DFT-PBEsol run on LiInF3 (space group P-1), (001) surface, 13.2 Å film finished: theoretical VBM–CBM gap = 0.00 eV
rSCAN run on SnW3Se8 (space group #164) finished: theoretical VBM–CBM gap = 0.00 eV
DFT-HSE06 run on ordered Cd0.8Hg0.2S0.6Se0.4 (space group #44), (010) facet, d_slab = 10.5 Å finished: theoretical VBM–CBM gap = 2.01 eV
DFT-r2SCAN run on Sr2CaMg3, film, in (110) orientation,, ~9 Å thick, indexed on the ordered crystal's axes finished: theoretical VBM–CBM gap = 0.00 eV
r2SCAN+rVV10 run on WMoS3Se (space group Pmn21), sheet, 2 layers finished: theoretical VBM–CBM gap = 1.37 eV
HSE12s run on CrRh2Co (space group #139), (100) facet, d_slab = 7.4 Å finished: theoretical VBM–CBM gap = 0.00 eV
HISS run on SrNi2Ge (space group #166) finished: theoretical VBM–CBM gap = 0.00 eV
vdW-DF2 run on Mo2AsS2 (space group #11), (110) facet, d_slab = 11.2 Å finished: theoretical VBM–CBM gap = 0.00 eV
DFT-PBEsol run on ordered W0.5Mo0.5 (space group #38), (010) facet, d_slab = 4.4 Å finished: theoretical VBM–CBM gap = 0.00 eV
HISS run on Ti4Fe (space group I4/m), (100) surface, 3.5 Å film finished: theoretical VBM–CBM gap = 0.00 eV
DFT-PBEsol run on Pt4Zn3Ga (space group I4/mmm), (100) surface, 8.0 Å film finished: theoretical VBM–CBM gap = 0.00 eV
HISS run on SrMg2Rh2 (space group #127), (100) facet, d_slab = 3.9 Å finished: theoretical VBM–CBM gap = 0.00 eV
HSE12s run on Ti3Ru (space group #63), (010) facet, d_slab = 4.4 Å finished: theoretical VBM–CBM gap = 0.00 eV
DFT-HSE06 run on orthorhombic AgGaSe2 finished: theoretical VBM–CBM gap = 1.51 eV [measured: AgGaSe2 (Pna21): band gap 1.83 eV (nanostructure, UV-vis absorption edge extrapolation)]
DFT-r2SCAN run on ordered TaW0.2Mo0.8 (space group #123) finished: theoretical VBM–CBM gap = 0.00 eV
DFT-PBEsol run on CoIn2, film, in (101) orientation,, slab thickness of about 8 Å finished: theoretical VBM–CBM gap = 0.00 eV
DFT (LDA) run on IrPt2S6 (space group #12), 2D slab, 1 ML finished: theoretical VBM–CBM gap = 0.00 eV
DFT-r2SCAN run on Fe3Co4 (space group #139), (001) facet, d_slab = 9.8 Å finished: theoretical VBM–CBM gap = 0.00 eV
rVV10 run on AsP (space group P21/m), sheet, 3 layers finished: theoretical VBM–CBM gap = 0.43 eV [measured: bulk AsP (alloy, Cmce): band gap 0.23 eV (FTIR absorption)]
MS-B86bl run on Pd3B2 (space group #167) finished: theoretical VBM–CBM gap = 0.00 eV
DFT-HSE06 run on Ca2CuFeO3S (space group P4/nmm) (remark: doubtful) finished: theoretical VBM–CBM gap = 0.68 eV
DFT-HSE06 run on SrAuP (space group #36) finished: theoretical VBM–CBM gap = 0.63 eV
BLYP run on Ir3Se2Te4 (space group #12) finished: theoretical VBM–CBM gap = 0.00 eV
HSE06@PBE run on Al2PN (space group #8), (010) facet, d_slab = 5.2 Å finished: theoretical VBM–CBM gap = 2.67 eV
DFT-PBEsol run on Hf7ZrFe2Ni2As4 (space group Cm) finished: theoretical VBM–CBM gap = 0.00 eV
DFT-HSE06 run on 2H-Ag finished: theoretical VBM–CBM gap = 0.00 eV [measured: Ag (Fm-3m): band gap 0 eV (a metal, no gap)]
DFT-r2SCAN run on Ti6Co5Cu (space group #71), (001) facet, d_slab = 6.3 Å (remark: doubtful) finished: theoretical VBM–CBM gap = 0.00 eV
DFT-HSE06 run on TiVO4 (space group #51), (100) facet, d_slab = 5.7 Å (remark: doubtful) finished: theoretical VBM–CBM gap = 1.34 eV
DFT-PBEsol run on LaY5Sb6 (space group #12), (010) facet, d_slab = 13.1 Å finished: theoretical VBM–CBM gap = 0.00 eV
HSE12s run on PdAuSn (space group #107), (110) facet, d_slab = 12.5 Å finished: theoretical VBM–CBM gap = 0.00 eV
r2SCAN+D3(BJ) run on In2S3 (space group #36), 2D slab, 1 ML finished: theoretical VBM–CBM gap = 2.35 eV [measured: bulk In2S3 (I41/amd): band gap 2.12 eV (powder, optical characterisation)]
DFT-PBEsol run on Rh4Pt5Zn (space group P4/mmm), (101) surface, 5.4 Å film finished: theoretical VBM–CBM gap = 0.00 eV